First-principles data

* CuAl2O4 (Fd-3m), +1% uniaxial strain along [111]: PBEsol volume 9.5 Å³/atom [observed: unstrained CuAl2O4 (Fd-3m): volume = 9.40 Å³/atom (diffraction)]
* InGaB$_{2}$P$_{4}$ (C2), atomic ordering with C2 symmetry: PBEsol volume 16.5 Å³/atom
* NiPd$_{4}$In (Cmmm): PBEsol volume 14.6 Å³/atom
* TiP (Fm$\bar{3}$m): PBEsol volume 15.0 Å³/atom
* Mn$_{6}$NiAl (Pm$\bar{3}$): PET-OMat-S (machine-learned potential) volume 11.2 Å³/atom
* Ba$_{4}$P$_{2}$S (Fd$\bar{3}$m): r2SCAN volume 42.4 Å³/atom
* InAl$_{5}$P$_{2}$As$_{4}$ (P3m1): HSE06 volume 22.9 Å³/atom
* A15 Nb3Sn (Pm-3n): MACE-MPA-0 (machine-learned potential) volume 19.0 Å³/atom [observed: volume = 18.64 Å³/atom (diffraction)]
* ScPd$_{2}$Ni (P4/mmm), non-spin-polarized: PBEsol volume 14.3 Å³/atom
* Ti$_{2}$W$_{3}$Ni (C2), under 2 GPa pressure: MACE-MPA-0 (machine-learned potential) (remark: doubtful) volume 15.4 Å³/atom
* ZrNi$_{2}$Sb (Fm$\bar{3}$m): LDA volume 14.8 Å³/atom
* Sc4TaCd5 (P4/mmm): r2SCAN volume 21.0 Å³/atom
* CaZn$_{2}$O$_{3}$ (P3m1), under 3 GPa pressure: rigid-ion Morse (force field) volume 13.3 Å³/atom
* CdHgSe$_{2}$ (R$\bar{3}$m): r2SCAN volume 23.4 Å³/atom
* MoSiGe (P3$_{2}$12): r2SCAN volume 14.2 Å³/atom
* Zr$_{4}$TiMg$_{5}$ (P4/mmm): PET-OMAD-S (machine-learned potential) volume 20.6 Å³/atom
* Ta$_{2}$Nb$_{5}$ (I4/mmm), biaxial ε$_{∥}$ = -1%, (001) plane: r2SCAN volume 17.8 Å³/atom
* Zn$_{2}$Hf$_{2}$GeO$_{8}$ (C2/m): MACE-MPA-0+D3(BJ) (machine-learned potential) volume 12.3 Å³/atom
* C3H6N8 (P-1): rVV10 volume 8.5 Å³/atom [observed: volume = 8.57 Å³/atom (150 K, diffraction)]
* In3Ga3NP4As (P1), -0.75% biaxial strain in the (010) plane: HSE06 volume 21.2 Å³/atom
* Mo3PtS7Te (Pm), -1.2% uniaxial strain along [100]: r²SCAN+D3(BJ) volume 19.7 Å³/atom
* SnSi$_{3}$ (Pmmn): PBEsol volume 23.2 Å³/atom
* Be$_{2}$Zn$_{3}$Se$_{2}$Te$_{3}$ (R3m): PET-OMat-S (machine-learned potential) volume 24.5 Å³/atom
* Fr$_{2}$AsOF$_{5}$ (I4mm), uniaxial strain ∥ [110]: -0.8%: PET-MAD-S 1.6 (machine-learned potential) volume 21.1 Å³/atom